monoclinic TlInSe2 (thallium indium selenide) (space group P2/m)
functional: r²SCAN, of the electrons alone, at long wavelengths
index of refraction (n): 3.601
birefringence: 0.438
experimental value: TlInSe2 (I4/mcm): refractive index 2.99 (at 1150 nm, in the basal plane, Sellmeier fit to earlier ellipsometry data)